Relaxed structures from a DFT study of Re on Zr's site in HfZrO4 (Cmmm)

They can include metastable forms and reference structures, such as a clean host or a free molecule. Learned potentials proposed many of the starting structures, and made any amorphous part.

A periodic cell (Hf12O48ReZr11, charge -2, net moment 1 μB), relaxed in DD-RSH-CAM with forces of up to 0.12 eV/Å left:
72
Lattice="6.855 -6.8707 0 -6.855 -6.8707 0 0 0 -9.7154" pbc="T T T"
Hf -3.425 -10.266 -9.701
Hf -6.786 -6.883 -9.701
Hf -0.066 -6.883 -9.7
Hf -3.425 -3.47 -9.709
O -0.054 -12.413 -8.105
Zr 0.002 -10.318 -8.099
O -3.426 -9.014 -8.086
O 3.429 -8.993 -8.103
O 0.061 -8.222 -8.101
Zr 3.429 -6.885 -8.126
O 0.057 -5.542 -8.105
O 3.429 -4.768 -8.111
O -3.427 -4.748 -8.115
Zr 0.002 -3.447 -8.099
O -0.057 -1.351 -8.101
Re -3.427 -6.88 -7.949
Hf -3.426 -10.296 -6.495
O -1.321 -10.313 -6.477
O 1.328 -10.333 -6.479
O -4.932 -6.89 -6.467
O -1.919 -6.89 -6.465
Hf 0.064 -6.881 -6.476
O 2.139 -6.875 -6.48
O 4.72 -6.875 -6.48
Hf 6.795 -6.881 -6.477
Hf -3.426 -3.503 -6.502
O -1.325 -3.463 -6.48
O 1.325 -3.442 -6.477
Zr -3.425 -6.887 -5.129
Zr 0.002 -10.318 -4.86
O -3.425 -8.995 -4.879
O 3.43 -8.997 -4.858
O -3.426 -4.774 -4.874
Zr 0 -3.447 -4.861
O -0.044 -12.414 -4.847
O 0.054 -8.22 -4.85
Zr 3.429 -6.89 -4.841
O 0.048 -5.544 -4.847
O 3.43 -4.769 -4.848
O -0.051 -1.349 -4.85
Hf -3.426 -10.302 -3.246
O -1.327 -10.297 -3.242
O 1.33 -10.336 -3.24
Hf -6.796 -6.882 -3.236
O -4.769 -6.883 -3.231
O -2.083 -6.883 -3.231
Hf -0.056 -6.883 -3.235
O 2.1 -6.881 -3.236
O 4.758 -6.881 -3.236
Hf -3.426 -3.452 -3.249
O -1.327 -3.465 -3.24
O 1.33 -3.426 -3.242
O -0.013 -12.417 -1.619
Zr 0.001 -10.318 -1.62
O -3.426 -8.991 -1.624
O 3.429 -8.998 -1.636
O 0.012 -8.217 -1.619
Zr -3.426 -6.872 -1.606
Zr 3.429 -6.87 -1.619
O 0.016 -5.547 -1.618
O -3.426 -4.765 -1.626
O 3.429 -4.758 -1.629
Zr 0.002 -3.447 -1.62
O -0.009 -1.347 -1.62
O -1.325 -10.296 -0.004
O 1.327 -10.329 -0.008
O -4.777 -6.882 -0.002
O -2.075 -6.882 -0.001
O 2.105 -6.884 -0.01
O 4.753 -6.884 -0.01
O -1.323 -3.459 -0.008
O 1.328 -3.426 -0.004

A periodic cell (Hf12O48ReZr11, charge -3), relaxed in DD-RSH-CAM with forces of up to 0.11 eV/Å left:
72
Lattice="6.855 -6.8707 0 -6.855 -6.8707 0 0 0 -9.7154" pbc="T T T"
Hf -3.425 -10.255 -9.689
Hf -6.776 -6.884 -9.695
O -4.78 -6.869 -9.71
O -2.072 -6.868 -9.712
Hf -0.076 -6.884 -9.691
O -3.426 -4.744 -8.228
O -0.073 -12.413 -8.106
Zr 0.006 -10.32 -8.104
O -3.427 -9.01 -8.096
O 3.428 -8.999 -8.083
O 0.088 -8.229 -8.104
Zr 3.428 -6.897 -8.123
O 0.079 -5.541 -8.107
O 3.429 -4.769 -8.107
Zr 0.001 -3.451 -8.104
O -0.084 -1.358 -8.104
Re -3.426 -6.829 -7.839
O 1.33 -10.391 -6.483
Hf -3.427 -10.253 -6.501
O -1.316 -10.291 -6.478
O -4.997 -6.917 -6.469
O -1.855 -6.909 -6.478
Hf 0.083 -6.888 -6.465
O 2.151 -6.871 -6.48
O 4.707 -6.872 -6.481
Hf 6.774 -6.888 -6.47
Hf -3.426 -3.655 -6.534
O -1.327 -3.52 -6.485
O 1.319 -3.419 -6.476
Zr -3.424 -6.867 -5.187
Zr 0.003 -10.323 -4.861
O -3.423 -9.002 -4.867
O 3.43 -9.013 -4.893
O 3.429 -4.771 -4.853
Zr -0.006 -3.451 -4.862
O -0.063 -12.414 -4.837
O 0.079 -8.228 -4.84
Zr 3.43 -6.906 -4.844
O 0.063 -5.544 -4.837
O -3.424 -4.778 -4.811
O -0.08 -1.358 -4.84
Hf -3.427 -10.299 -3.253
Hf 3.428 -10.294 -3.264
O -1.326 -10.296 -3.245
O 1.325 -10.33 -3.24
Hf -6.79 -6.885 -3.23
O -4.787 -6.882 -3.208
O -2.064 -6.882 -3.206
Hf -0.06 -6.885 -3.227
O 2.101 -6.881 -3.236
O 4.756 -6.88 -3.236
O -1.322 -3.46 -3.239
O 1.328 -3.424 -3.247
O 3.43 -8.966 -1.654
O -0.024 -12.415 -1.614
Zr -0.001 -10.318 -1.621
O -3.425 -8.986 -1.623
O 0.016 -8.219 -1.613
Zr -3.425 -6.852 -1.594
Zr 3.429 -6.853 -1.622
O 0.028 -5.544 -1.613
O 3.429 -4.75 -1.627
O -3.426 -4.74 -1.635
Zr 0.006 -3.447 -1.621
O -0.013 -1.348 -1.614
O -1.322 -10.297 -0.005
O 1.318 -10.313 -0.018
Hf 3.43 -10.295 -0.002
O 2.104 -6.885 -0.013
O 4.753 -6.885 -0.013
O -1.314 -3.443 -0.018
O 1.326 -3.426 -0.006
